According to GGA-PBEsol, ordered Sr₀.₅Ca₁.₅RuGa in Cm, no. 8 has a formation energy per atom of -0.2 eV per atom.
According to r²SCAN, wurtz-stannite Ag₂CdSiS₄ has a mean atomic volume of 22 Å³/atom.
According to r²SCAN, a Ni atom occupying an Ir lattice site (NiIr) in Y₂IrRh in Fm3̄m, no. 225 (1 of 8 replaced) has an a of 6.827 Å, a ⟨d⟩ from the doped site to its 8 NNs of 2.955 Å and a relative variation of the volume per atom of -0.166 %.
According to HSE06, Ga substituting for Si (6-fold site) in Hf2Ni12Si7 in P-3 (1 in 14) (remark: doubtful: the average over energy may be far from the value at the Fermi level itself, and can even change the other way) has a near-Fermi-level density of states (DOS, window half-width ≈ 0.4 eV) of 0.321 states/eV per atom.
Experimentally, FeF3 (pyrochlore, Fd-3m) has an ordered moment of 3.32 μB (for Fe, neutron diffraction). According to PBEsol+SOC, FeF₃ in I4₁/amd, no. 141 has a maximum local spin moment of 4.062 μB and a magnitude of the largest atomic orbital magnetic moment of 0.017 μB.
In the lab, AgCl (phase not stated) shows a band gap of 3.2 eV (50 K). At the mBJ level, AgCl in R3m, no. 160 shows a calculated width of the largest electronic gap close to EF of 3.162 eV and a calculated energy separation between the highest filled and lowest empty states of 3.162 eV.
At the HSE06+D3(BJ) level, a La atom occupying a Sc lattice site (LaSc) in ScSb₃S₆ in P2₁/m, no. 11 (1 of 4 replaced) shows a calculated width of the largest electronic gap close to EF of 1.471 eV and a calculated energy separation between the highest filled and lowest empty states of 1.471 eV.
At the rSCAN level, InGaSbBi in I2₁2₁2₁, no. 24 (remark: doubtful: it includes the strain energy of another functional's geometry) shows a formation energy per atom of -0.1 eV per atom.
According to r²SCAN, the (001) surface of CoNi2Sn4 in C2/m (15.0 Å film) has a near-Fermi-level density of states (DOS, window half-width ≈ 0.2 eV) of 0.510 states/eV per atom.
At the optB86b-vdW level, a sheet of Sb₂Te₅ in C2/m, no. 12 (thickness 1 layer) (remark: doubtful: it includes the strain energy of another functional's geometry) shows a formation energy per atom of 0.2 eV per atom.
According to rVV10, a sheet of PtTa₂Se₆ in C2/m, no. 12 (thickness 1 layer) has a formation energy per atom of -0.5 eV per atom.
At the GGA-PBEsol level, the Y₂HfO₅(001) surface in Cmcm, no. 63 (10.8 Å slab) shows an ionization energy of 4.5 eV.
According to GGA-PBEsol, a Zn atom occupying a Mg lattice site (ZnMg) in C15b MgLaNi₄ (1 of 4 replaced) has a near-Fermi-level density of states (DOS, window half-width ≈ 0.4 eV) of 0.853 states/eV per atom.
At the SevenNet-0 (machine-learned potential) level, La3N2S in P-3m1 shows a softest optical mode frequency at q = 0 (negative if unstable) of 53.62 cm-1.
In experiments on bulk Sr2CdTeO6 (P21/c), the band gap is 3.8 eV (powder, diffuse reflectance). At the mBEEF level, the (010) surface of Sr2CdTeO6 in C2/m (11.5 Å film) shows a calculated electronic band gap of 1.8 eV.
At the GGA-PBEsol level, La₄Sb₃Bi in I4/mmm, no. 139 (remark: doubtful: the average over energy may be far from the value at the Fermi level itself, and can even change the other way) shows a near-Fermi-level density of states (DOS, window half-width ≈ 0.4 eV) of 0.211 states/eV per atom.
Measurements on undoped AlAs (F-43m) find a band gap of 2.16 eV. At the revPBE0 level, a Bi atom occupying an As lattice site (BiAs) in AlAs (3.7% Bi doping) shows a calculated width of the largest electronic gap close to EF of 2.776 eV and a calculated energy separation between the highest filled and lowest empty states of 2.776 eV.
At the GGA-PBEsol level, TiVIn in I4mm, no. 107 shows a magnetic moment per atom of 0.3 μB/atom.
At the PET-MAD-S 1.6 (machine-learned potential) level, ordered In₀.₂Al₀.₈Sb in I4̄m2, no. 119 shows an elastic stiffness constant C44 of 32.92 GPa, an isotropic Poisson ratio (VRH) of 0.284, a Vickers hardness predicted by an empirical model of 3.744 GPa, a longitudinal sound velocity vl (polycrystalline) of 4.264 km/s, a polycrystalline transverse sound velocity of 2.342 km/s and a Debye temperature from elastic constants of 248.7 K.
According to revTPSS, a N atom occupying a Ge lattice site (NGe) in ordered Ge₀.₁₂₅Si₀.₈₇₅ in R3̄m, no. 166 (in-plane biaxial strain of +0.8%, (0001) orientation (pseudocubic {111}), 1-in-4 substitution) (remark: doubtful: it includes the strain energy of another functional's geometry) has a substitution energy of 1.7 eV.
At the GGA-PBEsol level, a neutral Nb interstitial in CaNb3O8 in Cm (36-atom cell) shows a largest atomic shift in the host crystal of 0.865 Å.
According to PET-OMat-S (machine-learned potential), RbMgSbBr₆ in P312, no. 149 (remark: without LO-TO splitting) has a highest phonon wavenumber at q = 0 (without LO–TO splitting) of 234 cm-1.
At the LDA level, the Ba₂AgO₄(001) surface in I4/mmm, no. 139 (12.9 Å slab) shows a near-Fermi-level density of states (DOS, window half-width ≈ 0.2 eV) of 0.523 states/eV per atom.
At the HSE06 level, the Mn₃Ga₂Al₂(100) surface in C2/m, no. 12 (12.1 Å slab) shows a workfunction of 4.5 eV.
According to r²SCAN, NiRh₂S₄ in I4₁/amd, no. 141 has a near-Fermi-level density of states (DOS, window half-width ≈ 0.4 eV) of 0.597 states/eV per atom.
According to HSE06, neutral antisite Sc on the Au sublattice (ScAu) in ScPdAuAg in I4̄m2, no. 119 (32 atoms/cell) has a near-Fermi-level density of states (DOS, window half-width ≈ 0.4 eV) of 0.361 states/eV per atom.
According to rVV10, a sheet of Hf₂ZrS₄Te₂ in C2/m, no. 12 (thickness 1 layer) has an ionization energy of 5.1 eV.
According to BEEF-vdW, a (11-20) film of AgInSe₂ (roughly 9 angstroms thick, using the ordered phase's crystallographic axes, outermost selenium atoms replaced by tellurium) has an ionization energy of 5.5 eV.
At the GGA-PBEsol level, the Co₃Ni(100) surface in I4/mmm, no. 139 (5.2 Å slab) shows a workfunction of 4.9 eV.
According to r²SCAN, the BaIrPtGa₂(100) surface in P4/nmm, no. 129 (8.7 Å slab) has a workfunction of 3.4 eV.
As measured, undoped YNbO4 (C2/c) has an optical gap of 4.3 eV (luminescence excitation spectrum). At the HSE06 level, Ba substituting for Nb in fergusonite YNbO4 in C2/c (1 in 4) shows a calculated width of the largest electronic gap close to EF of 2.177 eV, a calculated energy separation between the highest filled and lowest empty states of 2.147 eV, a total spin magnetic moment of the cell of 3 μB and a maximum local spin moment of 0.657 μB.
At the PBEsol+D3 level, the (001) surface of Al2GeO5 in Cmcm (9.4 Å film) shows an ionization energy of 8.2 eV.